Simulation summary

Formula  Symmetry  System  Theory  Result  expt.
tetragonal Pb$_{3}$S$_{2}$Se  P4/mmm, tetragonal  $\mathrm{Sb_{Pb}}$ center (next to 5 S and 1 Se), site fraction 1/12  r²SCAN  lattice parameter a 4.296 Å; unit-cell parameter c 17.97 Å; average nearest-neighbor distance at the 6-coordinate dopant site 2.982 Å; relative change in mean atomic volume -0.070 %  -
HfNb11  Cmmm  -  r²SCAN  lattice parameter a 4.696 Å; lattice constant b 14.10 Å; unit-cell parameter c 6.653 Å; density ρ 9.051 g/cm³; ⟨d$_{NN}$⟩ 2.832 Å; shortest interatomic distance d$_{min}$ 2.813 Å  -
U2W  I4/mmm  -  r²SCAN  lattice parameter a 3.427 Å; unit-cell parameter c 9.651 Å  -
hexagonal EuAgP  P6$_{3}$/mmc, hexagonal  -  PBEsol  lattice parameter a 4.311 Å; unit-cell parameter c 7.801 Å  a = 4.395, c = 8.057 Å (diffraction)